2H-aluminum monophosphide, under 0.5 GPa pressure / GFN1-xTB (tight binding) / average volume per atom 21.4 Å3/atom
MgZn3O4 (magnesium zinc oxide) (P3m1, #156), biaxially strained by +2.4% in the (0001) plane / r²SCAN+D3(BJ)-ATM / average volume per atom 11.9 Å3/atom
SnGe (tin germanide) (P63mc, #186) / MACE-MPA-0 (machine-learned potential) / average volume per atom 28.6 Å3/atom
TaCoW2 intermetallic (F-43m, #216) / EAM (force field) (remark: not the ground state) / average volume per atom 15.5 Å3/atom
Sr2PtTeO6 (I4/m, #87) / DFT-PBE / average volume per atom 13.9 Å3/atom
ScNbSi4 (scandium niobium silicide) (I4/mmm, #139) / AM05 / average volume per atom 17.0 Å3/atom
Hf3Si3N8 (Pm) / PET-OMat-S (machine-learned potential) / average volume per atom 13.5 Å3/atom
TiPdSi2 (Pmc21), -2% biaxial strain in the (010) plane / DFT-PBE / average volume per atom 14.7 Å3/atom
CsCl-type thallium monobromide / PET-MAD-S 1.6 (machine-learned potential) / average volume per atom 32.2 Å3/atom; vs observed: volume = 31.52 Å³/atom (diffraction)
HgAs2O6 (P-31m, #162) / PBE+D4 / average volume per atom 11.9 Å3/atom; vs observed: volume = 11.28 Å³/atom (293 K, diffraction)
MgGeSi2As4 (I-4, #82) / PET-OMat-S (machine-learned potential) / average volume per atom 24.2 Å3/atom
In6AlBN2P6 (Imm2, #44) / DFT-PBE / average volume per atom 20.9 Å3/atom
tetragonal germanium(IV) oxide, biaxially strained by +1% in the (001) plane / PET-OMAD-S (machine-learned potential) / average volume per atom 9.5 Å3/atom; vs observed: unstrained GeO2 (P42/mnm): volume = 9.22 Å³/atom (diffraction)
zinc-blende indium monoantimonide (F-43m, #216) / MACE-MPA-0 (machine-learned potential) / average volume per atom 36.1 Å3/atom; vs observed: volume = 33.98 Å³/atom (diffraction)
CoNiGeSi (P21, #4), uniaxial [010] strain of +1.2% / DFT-PBE / average volume per atom 12.0 Å3/atom
HfF2Cl2 (Cmmm, #65) / PBE+D3(BJ) / average volume per atom 26.3 Å3/atom
ZrN (P63/mmc) / DFT-r2SCAN / average volume per atom 12.6 Å3/atom; vs observed: ZrN (Fm-3m): volume = 11.99 Å³/atom (diffraction)
Te2MoO9 (P-3m1, #164), under 5 GPa pressure / DFT-PBE / average volume per atom 13.5 Å3/atom
Ge5SiN8 (F-43m, #216), biaxially strained by -2% in the (001) plane / PET-MAD-S 1.6+D3(BJ) (machine-learned potential) / average volume per atom 9.3 Å3/atom
ScInN2 (scandium indium nitride) (R-3m, #166), under 2 GPa pressure / rev-vdW-DF2 / average volume per atom 12.0 Å3/atom
Bi2Sr2CaCu2O8 (I4/mmm, #139), under 3 GPa pressure / PBE+D3(BJ) / average volume per atom 13.9 Å3/atom
YIn3 intermetallic (Fm-3m, #225), under 3 GPa pressure / DFT-PBEsol / average volume per atom 23.8 Å3/atom; vs observed: YIn3 (Pm-3m) at ambient pressure: volume = 24.33 Å³/atom (diffraction)
InAlPSb (Pmm2, #25), biaxially strained by +0.75% in the (010) plane / DFT-PBE / average volume per atom 28.1 Å3/atom
α-bismuth sesquioxide (P21/c, #14), biaxially strained by +1.5% in the (010) plane / DFT-r2SCAN / average volume per atom 16.9 Å3/atom; vs observed: unstrained Bi2O3 (P21/c): volume = 16.47 Å³/atom (diffraction)
CdI2-type magnesium diiodide / DFT (LDA) / average volume per atom 32.1 Å3/atom; vs observed: volume = 34.18 Å³/atom (150 K, diffraction)
In2AlAs2Sb (P3m1, #156) / SevenNet-0 (machine-learned potential) / average volume per atom 29.6 Å3/atom
Zr2TiSiO8 (I-4m2, #119) / DFT-PBEsol / average volume per atom 11.6 Å3/atom
Pb2SeTe (P-4m2, #115) / PET-OMAD-S (machine-learned potential) / average volume per atom 42.3 Å3/atom
FeSi-type OsSi (P213) / PET-MAD-S 1.6 (machine-learned potential) / average volume per atom 13.4 Å3/atom; vs observed: volume = 13.22 Å³/atom (diffraction)
SrCaZr2O6 (strontium calcium zirconium oxide) (I-42m, #121) / DFT-PBEsol / average volume per atom 13.4 Å3/atom
hexagonal Laves phase Fe2Ta / EAM (force field) / average volume per atom 13.0 Å3/atom
HfTaNbC3 (hafnium tantalum niobium carbide) (P3m1, #156) / DFT-PBE / average volume per atom 11.6 Å3/atom